DFT results

compound & symmetry & system & functional & theoretical bandgap energy [eV] & measured \\
\hline
β-BaZn2As2 & I4/mmm & - & PBEsol & 0.00 & band gap = 0.23 eV (tetragonal ThCr2Si2-type (beta), ceramic, four-probe dc conductivity) \\
orthorhombic Na2MgBrClI2 & Immm, No. 71 & - & HSE06 & 4.28 & - \\
orthorhombic BiCuO4 & Cmmm, No. 65 & +1% biaxial strain in the (001) plane & r2SCAN & 0.00 & - \\
orthorhombic ordered Cd0.25Hg0.5Zn0.25Te & Pmm2, No. 25 & - & evGW0@r²SCAN & 0.71 & - \\
tetragonal SrLa2Te2F4 & I4/mmm, No. 139 & - & DD-RSH-CAM & 1.80 & - \\
monoclinic BaTiAs2O8 & C2/m, No. 12 & - & HSE06 & 4.39 & - \\
tetragonal NaBVO4 & I-4, No. 82 & - & OFR2 & 0.34 & - \\
rhombohedral Cs3TlF4 & R3m, No. 160 & - & GW (G₀W₀@r²SCAN) & 6.68 & - \\